Stillinger-Weber (force field) run on ordered Cd0.25Hg0.75Se (space group #8) finished: atomic volume = 28.0 Å3/atom
r²SCAN run on GaCu2Au4 (space group #139) finished: atomic volume = 16.5 Å3/atom
r²SCAN+D3(BJ) run on InSnPSe (space group #156) finished: atomic volume = 27.9 Å3/atom
HSE06 run on ordered K0.5Li0.5BeP (space group #12) finished: atomic volume = 17.0 Å3/atom
HSE06 run on TiAuAgCs2S4 (space group #21), at a pressure of 0.5 GPa finished: atomic volume = 27.8 Å3/atom
HSE12s run on ZnNiPtHf (space group #44) finished: atomic volume = 15.2 Å3/atom
PBEsol run on K2Au2ICl3 (space group Cm) finished: atomic volume = 36.7 Å3/atom
LDA run on Pb2C (space group #119) finished: atomic volume = 22.9 Å3/atom
rVV10 run on Ti2ZrTe6 (space group #162) finished: atomic volume = 29.2 Å3/atom
revTPSS run on Zn2Au2LaMg (space group #164) finished: atomic volume = 19.8 Å3/atom
rev-vdW-DF2 run on InSiS3 (space group P-31m) finished: atomic volume = 22.0 Å3/atom
AM05 run on Cu2Co2PtNi (space group P4/mmm) finished: atomic volume = 11.6 Å3/atom
rSCAN run on KAgSnCl6 (space group P312) finished: atomic volume = 29.6 Å3/atom
r²SCAN run on Pb2Ba (space group #62) finished: atomic volume = 38.8 Å3/atom
r²SCAN run on ordered W0.5Mo0.5Si (space group #187) finished: atomic volume = 14.8 Å3/atom
PBEsol run on Au6As2O6SeS (space group #146) finished: atomic volume = 18.7 Å3/atom
LDA run on Al2Pt2CaMg (space group #164) finished: atomic volume = 18.0 Å3/atom
HSE06 run on Au2Cu2In (space group C2/m) finished: atomic volume = 16.1 Å3/atom
r²SCAN run on GaAlIn2NSb3 (space group #25) finished: atomic volume = 26.4 Å3/atom
r²SCAN run on InCo2Ti (space group #225) (remark: doubtful) finished: atomic volume = 13.8 Å3/atom
HSE06 run on PbOs2Ti (space group #225) finished: atomic volume = 16.0 Å3/atom
PET-OMAD-S (machine-learned potential) run on Mg3BN3 (space group #123) finished: atomic volume = 10.7 Å3/atom [measured: Mg3BN3 (P63/mmc): volume = 12.46 Å³/atom (diffraction)]
PBEsol run on BiScO3 (space group #9) finished: atomic volume = 13.5 Å3/atom [measured: BiScO3 (C2): volume = 13.73 Å³/atom (diffraction)]
r²SCAN run on TaCsTeO6 (space group #149) finished: atomic volume = 18.3 Å3/atom
r²SCAN+D3(BJ)-ATM run on Ruddlesden–Popper Sr3Ti2O7 (space group I4/mmm) finished: atomic volume = 12.8 Å3/atom [measured: volume = 12.92 Å³/atom (diffraction)]
PBEsol run on fluorite-type Ga2Pt, ε_[001] = +2%, uniaxial finished: atomic volume = 17.3 Å3/atom [measured: unstrained Ga2Pt (Fm-3m): volume = 17.21 Å³/atom (diffraction)]
HSE06 run on AlCu2Ta (space group #225) finished: atomic volume = 14.0 Å3/atom
PBEsol run on B3P2Sb (space group #44), ε_[100] = +3.6%, uniaxial finished: atomic volume = 13.7 Å3/atom
rVV10 run on SnHf2SSe5 (space group #156) finished: atomic volume = 25.8 Å3/atom
PBEsol run on AuAgNi8 (space group #10) finished: atomic volume = 11.9 Å3/atom
MS-PBEl run on Al2GaN3 (space group #156), (0001) plane strained biaxially by +1% finished: atomic volume = 11.0 Å3/atom
MS1 run on VMo2Si3 (space group #38) finished: atomic volume = 13.7 Å3/atom